DFT results

compound, symmetry, theory, average volume per atom [A^3/atom], observed
Na₂CaCu₃O₆, #2, r²SCAN, 11.7, -
CaPtO₃, #63, r²SCAN, 11.4, volume = 11.40 Å³/atom (diffraction)
InOCl, #198, HSEsol, 15.9, -
U₂Ti, #191, GGA-PBE, 18.5, -
GdPt, #62, r²SCAN, 22.6, volume = 22.25 Å³/atom (diffraction)
Ti2W2Os2Si3, Ima2, GGA-PBE, 14.5, -
Pt₃Ge, #127, GGA-PBE, 15.6, -
Li11Fe2N7, C2, r²SCAN, 9.1, -